With r2SCAN+rVV10, we obtain for HgZn2Cl6 (C2/m) (gap: HSE06, wavelength: 589, thickness: 500) a calculated Kane energy EP of the lowest direct interband transition of 0.00 eV.
With DFT (PBE), we obtain for potassium hexafluoroiridate(IV) (K₂IrF₆) (P3̄m1, no. 164) an atomic volume of 16.0 Å^3/atom. In experiments on it, the volume is 15.00 Å³/atom (diffraction).
With r2SCAN+rVV10, we obtain for Au₂TcI₆ (C2/m, no. 12) an atomic volume of 37.9 Å^3/atom.
Calculations on RbBaGdH6 (Pmn21) with r2SCAN meta-GGA yield a maximum on-site magnetic moment of 6.83 μ_B, a μ_0M_s of 0.00 T and an energy advantage of parallel spin alignment over the best alternative arrangement of -3 meV per magnetic atom.
With r2SCAN meta-GGA, we obtain for VFe₂B₂ (Amm2, no. 38) (remark: the magnetic order is undecided) a maximum on-site magnetic moment of 2.38 μ_B, a μ_0M_s of 0.00 T, a Fermi-level spin polarization magnitude of 0.0 % and an energy advantage of parallel spin alignment over the best alternative arrangement of -1 meV per magnetic atom.
Calculations on Sr₃Co₂O₅Cl₂ (Ccce, no. 68) with r2SCAN+U yield a calculated bandgap energy of 1.66 eV.
With HSE06 hybrid DFT, we obtain for barium zirconium selenide (BaZrSe₃) (Pnma, no. 62) a calculated bandgap energy of 1.37 eV.
With DFT (PBE), we obtain for ScTiSi (Pnma, no. 62) a calculated density of 3.69 g/cc, a signed distance to the hull of all other phases (positive above) of 59 meV per atom, a cohesive energy (E_coh) of 5.29 eV atom⁻¹ and an electronic DOS g(EF) of 1.13 per eV per atom.
Calculations on FeSi (Pm-3m) with DFT (PBE) yield an atomic volume of 10.5 Å^3/atom.
Calculations on BeSiO₃ (Cc, no. 9) (nonmagnetic calculation) with r2SCAN meta-GGA yield a compression modulus of 88 GPa.
Calculations on CrO2Cl2 (P21) with r2SCAN+rVV10 yield a net magnetic moment μ of 0.00 μ_B/atom.
Calculations on LuBiO₃ (Pna2₁, no. 33) with DD-RSH-CAM with spin-orbit coupling yield a calculated bandgap energy of 4.54 eV.
With r2SCAN meta-GGA, we obtain for ScNiP (F4̄3m, no. 216) a formation energy of -1.14 eV atom⁻¹.
With r2SCAN meta-GGA, we obtain for YbAg (Cmcm, no. 63) an atomic volume of 25.2 Å^3/atom. In experiments on YbAg (Pm-3m), the volume is 24.89 Å³/atom (diffraction).
With DFT (PBE), we obtain for NiSi₃P₄ (C2, no. 5) an atomic volume of 17.8 Å^3/atom. Measurements on NiSi3P4 (I-42m) find a volume of 17.22 Å³/atom (diffraction).
Calculations on Cs₂CuNbSe₄ (Fddd, no. 70) with r2SCAN+rVV10 yield a calculated density of 4.65 g/cc, a signed distance to the hull of all other phases (positive above) of -16 meV per atom and a cohesive energy (E_coh) of 4.07 eV atom⁻¹.
With r2SCAN+U, we obtain for AgMoF₈ (P2₁, no. 4) a maximum on-site magnetic moment of 0.47 μ_B, a μ_0M_s of 0.00 T and an energy advantage of parallel spin alignment over the best alternative arrangement of -60 meV per magnetic atom.
With r2SCAN meta-GGA, we obtain for NbGaSi (C2/c, no. 15) a calculated density of 6.82 g/cc, a cohesive energy (E_coh) of 5.04 eV atom⁻¹ and an electronic DOS g(EF) of 0.30 per eV per atom.
Calculations on SrRh₂Zn₂ (I4/mmm, no. 139) with r2SCAN meta-GGA yield a formation energy of -0.36 eV atom⁻¹.
Calculations on BaFe₂O₂S₂ (Fmmm, no. 69) with r2SCAN meta-GGA yield a calculated minimum direct band gap of 1.58 eV.
Calculations on NaB2AsO6 (P1) with r2SCAN meta-GGA yield an atomic volume of 11.0 Å^3/atom.
With r2SCAN+rVV10, we obtain for spinel Y2CdSe4 (Fd-3m) a formation energy of -1.77 eV atom⁻¹.
With HSE06 hybrid DFT, we obtain for Mg3TeO6 (R-3) a calculated bandgap energy of 5.16 eV.
Calculations on Ba₂SrCl₆ (P3̄m1, no. 164) with r2SCAN+rVV10 yield a calculated density of 3.44 g/cc, a signed distance to the hull of all other phases (positive above) of 23 meV per atom and a cohesive energy (E_coh) of 4.56 eV atom⁻¹.
With PBEsol+U+V, we obtain for CoTc₂O₈ (C2/c, no. 15) (element: Co) an average linear-response Hubbard U of 9.40 eV, an average intersite interaction V with the ligands from linear-response theory of 1.79 eV and a d-state share of the valence band edge calculated with PBEsol+U+V of 4 %.
With r2SCAN meta-GGA, we obtain for Li2ZnSi4 (I-4) a net magnetic moment μ of 0.00 μ_B/atom.
With r2SCAN+rVV10, we obtain for KCo₂ScS₄ (P3̄m1, no. 164) a maximum on-site magnetic moment of 2.27 μ_B, a μ_0M_s of 0.00 T and an energy advantage of parallel spin alignment over the best alternative arrangement of -93 meV per magnetic atom.
With r2SCAN meta-GGA, we obtain for Na₄(O₂)₃ (I4̄m2, no. 119) a net magnetic moment μ of 0.10 μ_B/atom.
With HSE06 hybrid DFT, we obtain for spinel Lu₂MgSe₄ a calculated bandgap energy of 2.27 eV.
With r2SCAN meta-GGA, we obtain for TaVNi (Cmcm, no. 63) (remark: the magnetic order is undecided) a net magnetic moment μ of 0.38 μ_B/atom.
Calculations on NiTiS₃ (C2/m, no. 12) with r2SCAN meta-GGA yield a net magnetic moment μ of 0.00 μ_B/atom.
With r2SCAN meta-GGA, we obtain for ReNF (P2₁/c, no. 14) a compression modulus of 177 GPa.